Calculated properties

Q: What does HSE12 give for intermetallic MnFe$_2$Al$_2$In in I4/mmm, No. 139 (remark: doubtful: the cell isn't fully relaxed)?
A: The volume is 15.7 Å³ per atom.

Q: What does r²SCAN give for intermetallic TiMn$_2$Ga in Fm$\bar{3}$m, No. 225 (remark: doubtful)?
A: The lattice constant a is 6.108 Å, the density is 6.630 g/cm³, the mean distance to the nearest neighbour is 2.645 Å, the shortest distance from Ga to its first shell of neighbours is 2.645 Å and the longest distance from Ga to its first shell of neighbours is 2.645 Å.

Task: estimate the MS-B86bl result for Ti$_2$C (dititanium carbide) in Pnnm, No. 58 (fixed Sc$_2$C cell).
Answer: density of states within about 0.2 eV of the Fermi level 0.890 states/eV per atom

Task: estimate the HSE06 result for Ag$_3$AuSe$_2$ (silver gold selenide) in R$\bar{3}$m, No. 166.
Answer: calculated smallest direct gap 2.404 eV
Experimentally, Ag3AuSe2 (I4132) has a band gap of 0.9 eV (powder, diffuse reflectance).

Q: What does r²SCAN give for CsRbSn2O3 in R-3m (at 4.5 GPa) (remark: without LO-TO splitting)?
A: The top optical phonon is 736 cm⁻¹.

Task: estimate the PBEsol result for In$_3$GaP$_2$Sb$_2$ in R3m, No. 160.
Answer: energy of formation -0.13 eV per atom

Task: estimate the r²SCAN result for ScCuSn in P63mc.
Answer: lowest optical phonon at the zone centre (negative if imaginary) 99.52 cm⁻¹

Task: estimate the LDA result for Ga$_3$AlP$_2$As$_2$ in P3m1, No. 156.
Answer: calculated band gap 0.89 eV